Q: What does r²SCAN+U give for KAg2FeV2O8 in P-3?
A: The Curie Weiss temperature is -5.9 K.
In experiments on it, the Curie-Weiss temperature is -20 K (roughly, from the magnetic susceptibility, on a powder).

Q: What does r²SCAN give for K2BaCeO4 in P2/m?
A: The electron mass (along b) is 14 m_e.

Task: estimate the HSE result for Li2AgAuI4 in I-42m.
Answer: calculated band gap 3.0 eV

Task: estimate the r²SCAN result for Ca6MgZn5 in Cmmm.
Answer: colour CIELAB (L*) 79, colour CIELAB (a*) -3, colour CIELAB (b*) -4 and colour CIELAB (C*) 5

Task: estimate the r²SCAN + spin-orbit coupling result for AgBi(CO3)2 in C2/c.
Answer: valence spin splitting 0.00 meV, valence spin splitting coefficient α 0.00 eV Å, conduction spin splitting 0.00 meV and conduction spin splitting coefficient α 0.00 eV Å

Task: estimate the r²SCAN+U result for CoCrPaO6 in P-1.
Answer: other spins edge below the valence band top 0.16 eV and other spins edge above the conduction band bottom 0.82 eV

Q: What does HSE give for C15H14INO in P2_1?
A: The calculated band gap is 3.5 eV.

Task: estimate the r²SCAN+rVV10 result for Na2HfTe2S in C2/m.
Answer: volume 26 Å³/atom

Q: What does r²SCAN give for Zr4NiCuP2 in Pm?
A: The mean Bader charge (Zr) is 1.46 e, the mean Bader charge (Ni) is -1.33 e, the mean Bader charge (Cu) is -1.19 e and the mean Bader charge (P) is -1.66 e.

Q: What does HSE give for SrGdCuSe2S in Cmcm?
A: The calculated band gap is 1.9 eV.

Task: estimate the r²SCAN+rVV10 result for Cs2HgS2 in Pbam.
Answer: distance to the next valence band 0.00 eV

Task: estimate the r²SCAN result for HfTi3C2Sb2 in P3m1.
Answer: states at the Fermi level 0.62 per eV per atom

Task: estimate the r²SCAN+rVV10 result for La6AuTe2 in P-62m.
Answer: nearest neighbours (La–Au) 3.06 Å and nearest neighbours (La–Te) 3.37 Å

Q: What does r²SCAN+U give for Cu(PF6)F in Imma?
A: The electrons per atom (filled shells, Cu 3d) is 9.1, the band centre from the valence band top (filled shells, Cu 3d) is -2.31 eV, the electrons per atom (filled shells, P 3p) is 0.8, the band centre from the valence band top (filled shells, P 3p) is -6.18 eV, the electrons per atom (filled shells, F 2p) is 5.6 and the band centre from the valence band top (filled shells, F 2p) is -2.82 eV.

Task: estimate the r²SCAN result for BaPd2InGe in P4/nmm.
Answer: width of hyperbolic range 0.00 eV and mean interband ε2 from 800 to 2500 nm 35

Task: estimate the r²SCAN result for Sc7Zr3 in C2/m.
Answer: density 4.04 g/cm³